According to r2SCAN+rVV10, orthorhombic Cu$_2$MgSe$_3$SiTe in Pmn2$_1$ has a theoretical electronic band gap of 1.12 eV.
At the HSE level, trigonal GeO$_6$TeZn in P-31c shows a theoretical electronic band gap of 2.26 eV.
According to HSE, monoclinic AuLaO$_3$ in C2/m has a theoretical electronic band gap of 3.49 eV.
According to HSE, tetragonal ordered Mg$_{0.4}$Cd$_{0.6}$S in I-4m2 has a theoretical electronic band gap of 2.92 eV.
According to evGW0, La3Cu3Sb4 in I-43d has a theoretical electronic band gap of 0.64 eV.
According to HSE, tetragonal C$_2$NZr$_6$ in P4$_2$/mnm has a theoretical electronic band gap of 0.00 eV.
According to HSE, Ba8SnW16O51(TeO3)7 in Cm has a theoretical electronic band gap of 3.96 eV.
At the HSE level, alpha-O$_5$TiY$_2$ shows a theoretical electronic band gap of 5.20 eV.
According to HSE, trigonal lithium strontium orthosilicate (Li$_2$SrSiO$_4$) in P3$_1$21 has a theoretical electronic band gap of 6.47 eV.
According to r²SCAN, triclinic Ag$_{16}$Cu$_8$O$_{32}$P$_7$Pt in P1 has a theoretical electronic band gap of 0.11 eV.
At the HSE level, tetragonal GaInMgTe$_4$ in I-4 shows a theoretical electronic band gap of 2.15 eV.
According to DD-r2SCANH, CsPrHgSe3 in Cmcm (remark: 4f levels left out) has a theoretical electronic band gap of 2.72 eV.
At the HSE level, Ba15PbCu32O32 in I-4m2 shows a theoretical electronic band gap of 2.71 eV.
At the HSE06+D3 level, trigonal Bi$_4$SrTe$_7$ in P-3m1 shows a theoretical electronic band gap of 0.76 eV.
Measurements on PbHfO3 (perovskite, Pbam) find a band gap of 3.4 eV (optical measurement). At the HSE level, PbHfO3 in Amm2 shows a theoretical electronic band gap of 3.68 eV.
According to r2SCAN+rVV10, tetragonal AsCl$_5$Cs$_2$ in I4mm has a theoretical electronic band gap of 3.32 eV.
According to QSGW, Pb2Ti3O8 in C2/m has a theoretical electronic band gap of 3.72 eV.
According to HSEsol, tetragonal Ag$_{16}$Al$_7$BIn$_8$Se$_{32}$ in I-4 has a theoretical electronic band gap of 1.53 eV.
At the GW (G0W0 from r2SCAN) level, orthorhombic As$_2$Ca$_3$Pd in Pnma (start: r²SCAN) shows a theoretical electronic band gap of 0.71 eV.
Experiment gives B2MgO6Sr2 (C2/m) an optical gap of 7.21 eV (single crystal, UV cut-off edge in transmission). According to r²SCAN, monoclinic B$_2$MgO$_6$Sr$_2$ in C2/m has a theoretical electronic band gap of 5.46 eV.
According to HSE, tetragonal BeIn$_2$N$_4$Si in I-4 has a theoretical electronic band gap of 2.93 eV.
At the vdW-DF3-opt2 level, hexagonal Ba$_4$Cu in P6$_3$/mmc shows a theoretical electronic band gap of 0.00 eV.
According to an optimally tuned hybrid with spin-orbit coupling, rhombohedral CdInPSe in R3m has a theoretical electronic band gap of 1.38 eV.
According to HSE, MgIn2Te4 in I-4 has a theoretical electronic band gap of 2.03 eV.